{"compound": "orthorhombic Hf2TaN3", "space_group": "Immm", "method": "HSE03+SOC", "density of electronic states g(E) within roughly 0.2 eV on either side of the Fermi level [states/eV per atom]": 0.275}
{"compound": "tetragonal NaHS", "space_group": "I4/m", "system": "-1.2% isotropic strain within the (001) plane", "method": "PBEsol", "lowest q = 0 optical phonon frequency ν_opt (minus sign if imaginary) [cm^-1]": 42.26, "mean high-frequency relative permittivity": 3.875, "long-wavelength refractive index n∞ averaged over polarisation directions": 1.969, "extraordinary minus ordinary refractive index": -0.162}
{"compound": "orthorhombic HfTi2N2", "space_group": "Immm", "method": "MS-B86bl", "V/N [Å³ per atom]": 12.3}
{"compound": "LuTiN2", "space_group": "R-3m", "method": "HSE06", "lowest q = 0 optical phonon frequency ν_opt (minus sign if imaginary) [cm^-1]": 166.7}
{"compound": "tetragonal TaRu2Cu", "space_group": "I-4m2", "system": "fixed TaRu2Pt cell", "method": "PBEsol", "density of electronic states g(E) within roughly 0.2 eV on either side of the Fermi level [states/eV per atom]": 1.446, "mean Fermi speed [10⁵ m/s]": 1.970, "spin polarization near EF [%]": 2.49, "highest spin moment of any atom [μ_B]": 0.092, "unscreened plasma energy averaged over polarisation directions [eV]": 3.703, "bare in-plane plasma frequency ωp,ab [eV]": 3.910}
{"compound": "Mo3Si2", "space_group": "P4/mbm", "method": "LDA", "density of electronic states g(E) within roughly 0.2 eV on either side of the Fermi level [states/eV per atom]": 0.604}
{"compound": "trigonal HfWS2Te2", "space_group": "P3m1", "method": "LDA (VWN)", "density of electronic states g(E) within roughly 0.2 eV on either side of the Fermi level [states/eV per atom]": 0.397}
{"compound": "AgAlS2", "space_group": "P-4m2", "system": "at 0.5 GPa", "method": "PBEsol", "static k value": 8.3}
{"compound": "trigonal TiWVC3", "space_group": "P3m1", "system": "under biaxial strain of +1% in the (10-10) plane, other dimensions fixed", "method": "PBEsol+SOC", "density of electronic states g(E) within roughly 0.2 eV on either side of the Fermi level [states/eV per atom]": 0.499}
{"compound": "orthorhombic Ta6Cr2MoCo3", "space_group": "Immm", "method": "PBEsol", "V/N [Å³ per atom]": 14.5}
{"compound": "orthorhombic LaScO3", "space_group": "Pnma", "system": "under biaxial strain of +1.6% in the (001) plane, other dimensions fixed", "method": "evGW0@PBEsol", "computed minimum direct band gap [eV]": 7.197, "experimental value": "unstrained LaScO3 (Pnma): band gap 6.0 eV (onset of optical conductivity)"}
{"compound": "cubic As3BN4", "space_group": "P-43m", "method": "SevenNet-0 (machine-learned potential)", "lowest q = 0 optical phonon frequency ν_opt (minus sign if imaginary) [cm^-1]": 125.5}